Calculated properties

rock-salt zirconium(III) nitride in Fm-3m (-1.2% equibiaxial strain in (001)) was studied in r2SCAN, where its volume equals 12 Å³/atom. As measured, unstrained ZrN (Fm-3m) has a volume of 11.99 Å³/atom (diffraction).
Cd3 S4 Se3 Zn4 in R3m was studied in Stillinger-Weber (force field), where its bulk modulus equals 72 GPa.
O5 Ta1 V1 in I4mm was studied in PBE, where its calculated smallest direct gap equals 0.160 eV.
Within SevenNet-0 (machine-learned potential), Ga2 In1 N3 in Cm (+2% equibiaxial strain in (100)) is found to have a volume of 13 Å³/atom.
orthorhombic tridymite (silicon(IV) oxide) in C222<sub>1</sub> was studied in HSE06@PBE, where its calculated smallest direct gap equals 7.446 eV. When SiO2 (P42/mnm) is measured, the optical gap is 8.75 eV (single crystal, 290 K, optical absorption threshold).
Within r2SCAN, Al2 Rh1 Ru1 in Pm is found to have a formation energy of -1.0 eV/atom.
Al1 Cu2 O4 Sc1 in P-6m2 (-1.5% equibiaxial strain in (11-20)) was studied in PBEsol, where its volume equals 11 Å³/atom.
Mg1 O1 Se1 in R3 was studied in MACE-MPA-0 (machine-learned potential), where its lowest optical phonon at the zone centre (negative if imaginary) equals 47.16 cm⁻¹.
S4 Se2 Sn3 in P-3m1 (-1.5% equibiaxial strain in (0001)) was studied in LDA, where its hole mass (harmonic mean over directions) equals 0.501 m_e.
Within PBEsol, rock-salt hafnium(IV) carbide (-1% uniaxial strain parallel to [001]) is found to have a density of states within about 0.2 eV of the Fermi level of 0.143 states/eV per atom, an energy relative to the unstrained cell of 2.160 meV/atom and a uniaxial stress, positive in tension of -5.665 GPa.
GaAlSb2 in P3m1 was studied in PBE, where its calculated band gap equals 0.2 eV.
Within rev-vdW-DF2, Nb1 Se8 Ta1 W2 in Pmm2 is found to have a longest distance from Ta to its first shell of neighbours of 2.592 Å.